Computed values

Within PBEsol, Co_Al in trigonal AlWN₂ (P3m1) (11.1% Co) is found to have a near-Fermi-level density of states (DOS, window half-width ≈ 0.4 eV) of 0.475 states/eV per atom. Within PET-OMat-S (machine-learned potential), rhombohedral LiNa₃BrCl₃ (R3m) is found to have a bulk modulus of 17 GPa. Neutral V_Al in rhombohedral NbAlMg₂O₆ (R3) (40-atom cell, from the pure elements) was studied in PBEsol (remark: doubtful: it includes the strain energy of another functional's geometry), where its formation energy equals 11.92 eV. Ti substituting for Ga (next to 4 P) in In4Ga2P3Sb3 (P3m1) (16.7% Ti) was studied in LDA (remark: doubtful: the moment doesn't fit the electron count, so bands are partly filled on this k-mesh), where its net spin magnetisation per cell equals 1.21 μB and its maximum spin magnetic moment on a single atom equals 0.809 μB. Within revPBE, a (112̄0)-oriented surface of trigonal ordered AlP₀.₅Sb₀.₅ (P3m1) (8.2 Å film) is found to have a CBM depth below vacuum of 3.75 eV. A (112̄0)-oriented surface of trigonal HfIn₂MgO₆ (P3̄m1) (5.2 Å film) was studied in HSE06@PBE, where its calculated smallest direct gap equals 3.310 eV. Within PBEsol, a (110)-oriented surface of tetragonal TaTiO₄ (I4₁md) (7.1 Å film) is found to have an average distance from each atom to its closest neighbor of 1.901 Å, a slab thickness between the outermost nuclei of 6.694 Å and a shortest interatomic contact of 1.833 Å. Within WC, the (010) surface of ZnSnAsP (Cc) (8.1 Å film) is found to have an ionization energy of 4.99 eV. Neutral V_N (site 4 of 8) in monoclinic GeSi₂N₄ (Pm) (28-atom cell, from the pure elements) was studied in PET-OMat-S+D3(BJ) (machine-learned potential), where its formation energy equals 5.18 eV. Within PBEsol, the (100) surface of SrCu2O3 (Cmmm) (7.8 Å film) is found to have an ionization energy of 4.30 eV. The (100) surface of Ti2SiGe (Pmn21) (5.5 Å film) was studied in BLYP, where its work function Φ equals 3.58 eV. Neutral Te_S in tetragonal Zn₄Te₂SeS (P4̄2m) (32-atom cell) was studied in PBEsol, where its mean outward displacement of first-shell atoms from the defect site equals 0.236 Å and its maximum host-atom displacement equals 0.237 Å. Within WC, monoclinic Zr₆ScMgSi₈ (C2) is found to have a formation enthalpy of -0.85 eV atom⁻¹. Within r²SCAN, monoclinic Sc₃GaBAl₃N₈ (Pm) is found to have a calculated Eg of 2.72 eV. Within r2SCAN+D3(BJ), an atomically thin sheet of rhombohedral ordered AlTe₀.₅Se₀.₅ (R3m) (2 layers) (remark: doubtful) is found to have a CBM depth below vacuum of 3.96 eV. Within HSE06, neutral Fᵢ in rutile ZnF₂ (24-atom cell) is found to have a calculated max. energy gap near EF of 3.146 eV, a calculated highest occupied to lowest unoccupied eigenvalue gap of 2.889 eV, a net spin magnetisation per cell of 1 μB and a maximum spin magnetic moment on a single atom of 0.464 μB. Experimentally, undoped ZnF2 (P42/mnm) has a band gap of 7.0 eV. Within MACE-MPA-0 (machine-learned potential), neutral V_P (site 4 of 5) in monoclinic ordered In₀.₂Ga₀.₈P (Cm) (30-atom cell, from the pure elements) is found to have a formation energy of 2.82 eV. O substituting for C in Ti4CN3 (Pm-3m) (1 in 4) was studied in PBEsol, where its near-Fermi-level density of states (DOS, window half-width ≈ 0.4 eV) equals 0.389 states/eV per atom. Within PBEsol, a (111)-oriented surface of gamma′-Co₃Nb (6.2 Å film) is found to have an average distance from each atom to its closest neighbor of 2.489 Å, a slab thickness between the outermost nuclei of 4.102 Å and a shortest interatomic contact of 2.482 Å. cubic ordered CdSe₀.₂₅S₀.₇₅ (Pm3̄m) was studied in PBE (remark: doubtful), where its near-Fermi-level density of states (DOS, window half-width ≈ 0.4 eV) equals 0.088 states/eV per atom. orthorhombic Mo₂C was studied in PBE, where its near-Fermi-level density of states (DOS, window half-width ≈ 0.4 eV) equals 0.577 states/eV per atom. rutile-type SiO₂ (under +1% of biaxial strain in the (001) plane) was studied in PBE, where its lattice parameter a equals 4.276 Å and its c-axis lattice parameter equals 2.678 Å. In experiments on unstrained SiO2 (P42/mnm), a = 4.179, c = 2.665 Å (powder). Pt was studied in PBEsol (remark: doubtful), where its near-Fermi-level density of states (DOS, window half-width ≈ 0.4 eV) equals 1.499 states/eV per atom. A (112̄0)-oriented surface of InN (3.5 Å film) was studied in PBE (remark: doubtful: it includes the strain energy of another functional's geometry), where its surface energy γ equals 1.15 J/m2.